DFT results

With GGA-PBEsol, we obtain for monoclinic Al3P2As (Cm) a heat of formation of -0.53 eV atom⁻¹.
Calculations on hexagonal ZrN (P6_3/mmc) with r²SCAN yield a heat of formation of -1.95 eV atom⁻¹. Experimentally, ZrN (Fm-3m) has a formation enthalpy of -87 kcal/mol (298 K).
Calculations on WTiS3Te (P3m1) with PBE+D3(BJ) yield a heat of formation of -0.81 eV atom⁻¹.
Calculations on a sheet of ZrSSe with PET-OMAD-S (machine-learned potential) yield a heat of formation of -1.45 eV atom⁻¹.
With GGA-PBE, we obtain for monoclinic Sc3B2N5 (C2/m) a heat of formation of -0.69 eV atom⁻¹.
With GGA-PBE, we obtain for Ta5CrC3N3 (Imm2) (remark: doubtful: it includes the strain energy of another functional's geometry) a heat of formation of -0.70 eV atom⁻¹.
Calculations on rhombohedral ordered In0.8Ga0.2As0.2Sb0.8 (R-3m) with LAK (remark: doubtful: it includes the strain energy of another functional's geometry) yield a heat of formation of 0.04 eV atom⁻¹.
With MACE-MPA-0 (machine-learned potential), we obtain for B2 RuAl a heat of formation of -0.67 eV atom⁻¹. In experiments on RuAl (Pm-3m), the formation enthalpy is -120 kJ/mol.
With PET-MAD-S 1.6 (machine-learned potential), we obtain for cubic TlWK2F6 (Fm-3m) a heat of formation of -2.29 eV atom⁻¹.
With LDA, we obtain for monoclinic W5TaN6 (C2/m) a heat of formation of -0.76 eV atom⁻¹.
Calculations on monoclinic AlCuLa4O8 (C2/m) with SevenNet-0 (machine-learned potential) yield a heat of formation of -2.97 eV atom⁻¹.
Calculations on rhombohedral AlBiO3 (R32) with MACE-MPA-0 (machine-learned potential) yield a heat of formation of -2.03 eV atom⁻¹.
Calculations on tetragonal GaAuBa2Cl8 (P4mm) with PET-MAD-S 1.6 (machine-learned potential) (remark: doubtful: it includes the strain energy of another functional's geometry) yield a heat of formation of -1.76 eV atom⁻¹.
With GGA-PBE, we obtain for hexagonal AlHf (P-6m2) a heat of formation of -0.20 eV atom⁻¹. As measured, AlHf (Cmcm) has a formation enthalpy of -79.79 kJ/mol (direct synthesis calorimetry).
With GGA-PBEsol, we obtain for orthorhombic Hf2YKO6 (Amm2) a heat of formation of -3.33 eV atom⁻¹.
With GGA-PBEsol, we obtain for GeSc2Se2Te2 (C2) a heat of formation of -0.99 eV atom⁻¹.